Simulation summary

According to r²SCAN, Ru2Rh (P63/mmc) has a formation energy per atom of 0.00 eV/atom.

At the GGA-PBE level, NaCrS2 (R3m) shows a formation energy per atom of -0.95 eV/atom.

According to r2SCAN+rVV10, 2Ha-TaSe2 has a formation energy per atom of -0.93 eV/atom.

According to r²SCAN, AgCN (R3m) has a formation energy per atom of 0.47 eV/atom. Measurements on it find a formation enthalpy of 146 kJ/mol, or 0.504 eV/atom (trigonal, 298 K).

According to r²SCAN, Cu2MnGeTe4 (I-42m) has a formation energy per atom of -0.23 eV/atom.

At the HSE level, NaLiLu2O4 (Cccm) shows a formation energy per atom of -2.92 eV/atom.

At the r2SCAN+U level, FeVO3 (R3c) shows a formation energy per atom of -2.10 eV/atom.

At the r2SCAN+rVV10 level, CaCu2Ge2 (I4/mmm) shows a formation energy per atom of -0.42 eV/atom.

According to r2SCAN+rVV10, BaHgGeTe4 (I-4) has a formation energy per atom of -0.68 eV/atom.

At the GGA-PBE level, Gd2Y3P4 (C2/m) shows a formation energy per atom of -1.48 eV/atom.

At the r²SCAN level, fcc VH2 shows a formation energy per atom of -0.24 eV/atom.

At the r²SCAN level, ZrWCo4Ga2 (P4/mmm) shows a formation energy per atom of -0.27 eV/atom.

At the r²SCAN level, MgZr2H6 (P-3m1) shows a formation energy per atom of -0.51 eV/atom.

According to r2SCAN+rVV10, Cs2ThUSe6 (Fm-3m) has a formation energy per atom of -1.55 eV/atom.

According to r2SCAN+rVV10, La4Pb3 (I-43d) has a formation energy per atom of -0.84 eV/atom. When La4Pb3 (I-43d) is measured, the formation enthalpy is -0.724 eV per atom (give or take 0.022, at 300 K, by direct isoperibol calorimetry).

At the r2SCAN+U level, Cs9Mn2O2F9 (I4/mmm) shows a formation energy per atom of -2.67 eV/atom.

According to r²SCAN, KTlTi2S4 (R-3m) has a formation energy per atom of -1.38 eV/atom.

At the r2SCAN+rVV10 level, CaPdO2 (C2/m) shows a formation energy per atom of -1.91 eV/atom.

According to r2SCAN+U, MoB2O6 (Pmn21) has a formation energy per atom of -2.27 eV/atom.

According to r2SCAN+rVV10, CdCl2-type CoCl2 (R-3m) has a formation energy per atom of -1.06 eV/atom. Experiment gives it a formation enthalpy of -325.4 kJ/mol (298 K).

According to r²SCAN, Be2Al2O5 (C2/c) has a formation energy per atom of -3.07 eV/atom.

According to r2SCAN+U, MnPd2F7 (P21) has a formation energy per atom of -1.94 eV/atom.

At the r2SCAN+U level, Fe4Al3CrO12 (R3) shows a formation energy per atom of -2.39 eV/atom.

At the r2SCAN+rVV10 level, Rb2Ag2ZrS4 (C222) shows a formation energy per atom of -1.19 eV/atom.

According to r²SCAN, EuRh5InAs2 (P4/mmm) has a formation energy per atom of -0.66 eV/atom.

At the r2SCAN+U level, VO (R3m) shows a formation energy per atom of -2.08 eV/atom. Measurements on VO (Fm-3m) find a formation enthalpy of -418.4 kJ/mol (298 K).

According to r2SCAN+D3, SbOCl5 (R3) has a formation energy per atom of -0.72 eV/atom.

At the r2SCAN+rVV10 level, LiMg2InS4 (Pmn21) shows a formation energy per atom of -1.39 eV/atom.

According to r2SCAN+rVV10, LiReO3 (R3c) has a formation energy per atom of -1.90 eV/atom.

At the GGA-PBE level, Mo3Ni6Cu (Pmmm) shows a formation energy per atom of -0.04 eV/atom.

At the r²SCAN level, LiTiRuO4 (Imm2) shows a formation energy per atom of -2.29 eV/atom.

At the GGA-PBE level, Fe2MnSi (P4/mmm) shows a formation energy per atom of -0.25 eV/atom.